At the r2SCAN+rVV10 level, BaCdS2 (space group Pnma) shows a G of 23 GPa and a modulus of elasticity of 60 GPa.

Experiment gives InAs (zincblende, F-43m) a work function of 4.55 eV. At the r2SCAN meta-GGA level, the (210) surface of rock-salt InAs (space group Fm-3m) shows a work function Φ of 4.6 eV.

According to HSE06 hybrid DFT, monoclinic Ag2 As3 O12 Tl1 Zn2 (space group C2/c, no. 15) has a calculated band gap of 1.6 eV.

At the RPBE level, the (100) facet of monoclinic Cu6 Sn5 (space group C2/c, no. 15) shows a work function Φ of 4.2 eV.

According to r2SCAN meta-GGA, rhombohedral Ir2 Pt4 Rh1 (space group R-3m, no. 166) has a cell volume per atom of 15 Å^3/atom.

At the HSE06 hybrid DFT level, trigonal Na2 O8 Sr7 (space group P-3m1, no. 164) shows a calculated direct band gap of 4.87 eV.

According to r2SCAN+U+rVV10, orthorhombic K1 Mo1 O7 Re1 (space group Cmc21, no. 36) has a G of 17 GPa and a modulus of elasticity of 42 GPa.

At the r2SCAN meta-GGA level, monoclinic Be4 S5 Zn1 (space group P21, no. 4) shows a density of 2.82 g/cm3, an energy relative to competing phases of 16 meV/atom and a cohesive energy (E_coh) of 4.29 eV atom⁻¹.

At the r2SCAN meta-GGA level, the (311) facet of cubic Lu1 Ru4 Sc2 W1 (space group Fd-3m, no. 227) shows a specific surface energy of 2.5 J m-2.

At the r2SCAN+rVV10 level, KPtBi (space group I4/mmm) shows a density of 8.56 g/cm3, an energy relative to competing phases of 128 meV/atom, a cohesive energy (E_coh) of 3.46 eV atom⁻¹ and a D(EF) of 0.80 per eV per atom.

At the r2SCAN meta-GGA level, the (101) facet of monoclinic Ac2 Ga1 N3 (space group C2/c, no. 15) shows a specific surface energy of 1.0 J m-2.

According to r2SCAN meta-GGA, Ga4Ti7O16 (space group R-3m) (remark: the magnetic order is undecided) has a maximum magnetic moment on an individual atom of 0.64 μ_B, a saturation magnetisation μ_0M_s of 0.04 T, an absolute DOS spin polarization at EF of 3 % and an energy advantage of parallel spin alignment over the best alternative arrangement of -2.8 meV per magnetic atom.

According to r2SCAN+rVV10, the (100) surface of Li2ZnSe2 (space group Pmm2) has a specific surface energy of 0.6 J m-2.

At the r2SCAN meta-GGA level, orthorhombic Ba1 Li2 Sb2 Sr1 (space group Pmc21, no. 26) shows a net magnetic moment μ of 0.0 μB/atom.

According to r2SCAN meta-GGA, the (210) surface of Mg2GeO4 (space group P4122) has a specific surface energy of 1.5 J m-2.

According to r2SCAN meta-GGA, Cs2Ba4CuZn4Ge4Si25 (space group P1) has a net magnetic moment μ of 0.0 μB/atom.

At the r2SCAN meta-GGA level, Mg6Al2O9 (space group P-31m) shows a bulk modulus of 168 GPa.

According to r2SCAN+rVV10, CsRbCu2TiSnO6 (space group P21/m) has a net magnetic moment μ of 0.0 μB/atom.

At the HSE06 hybrid DFT level, monoclinic Ag1 Cl2 S1 Sc1 (space group P21/m, no. 11) shows a calculated direct band gap of 3.28 eV and a calculated band gap with SOC of 3.04 eV.

According to r2SCAN meta-GGA, orthorhombic H3 Ni1 Y1 (space group Cmcm, no. 63) has a cell volume per atom of 9 Å^3/atom.

At the revTPSS level, monoclinic Ga3 In8 Mg1 N8 Ni28 (space group Pm, no. 6) shows a ΔEf of -0.1 eV atom⁻¹.

At the r2SCAN meta-GGA level, triclinic As7 Te2 Zn12 (space group P1, no. 1) shows a bulk modulus of 58 GPa.

According to r2SCAN meta-GGA, the (11-20) facet of trigonal Ag1 As2 Y1 Zn1 (space group P3m1, no. 156) has a specific surface energy of 0.8 J m-2.

At the r2SCAN meta-GGA level, the (111) facet of cubic Ca1 Na2 O4 Si1 (space group P213, no. 198) (another cut) (remark: perhaps lowered by a distortion) shows a specific surface energy of 0.7 J m-2.

Experimentally, GaSe (P-6m2) has a hole mass of 1.1 m_e (epsilon (AB stacking), in the basal plane, 85 K, ARPES). At the r2SCAN, averaged at 300 K, over all directions level, epsilon-GaSe shows an average effective mass of holes of 0.34 mₑ.

According to r2SCAN+rVV10, the (201) facet of orthorhombic Ac1 Cl1 S1 (space group Pnma, no. 62) has a specific surface energy of 0.7 J m-2.

At the r2SCAN+rVV10 level, the (11-1) facet of monoclinic Cs8 F1 H7 S4 Se3 (space group Pm, no. 6) shows a specific surface energy of 0.2 J m-2.

According to r2SCAN+rVV10, tetragonal Ag2 Hg1 Sn1 Te4 (space group P-42m, no. 111) (remark: with most of the surface rearranged) has a particle flatness (Wulff model) of 1.22, an elongation ratio of the Wulff shape of 1 and a nanoparticle formation energy (size 5 nm) of -0.034 eV atom⁻¹.

At the r2SCAN+rVV10 level, the (10-12) facet of hexagonal Ba3 Ga1 N3 (space group P63/m, no. 176) shows a specific surface energy of 0.6 J m-2.

At the r2SCAN+rVV10 level, monoclinic B2 Bi1 Ga1 O6 (space group C2, no. 5) shows a G of 27 GPa and a modulus of elasticity of 67 GPa.

At the r2SCAN meta-GGA level, orthorhombic O5 Rb2 Ti2 (space group Cmce, no. 64) shows a density of 2.97 g/cm3, an energy relative to competing phases of 48 meV/atom and a cohesive energy (E_coh) of 5.64 eV atom⁻¹.

At the r2SCAN meta-GGA level, the (001) facet of tetragonal Nb2 O3 (space group P4/mmm, no. 123) shows a work function Φ of 5.5 eV.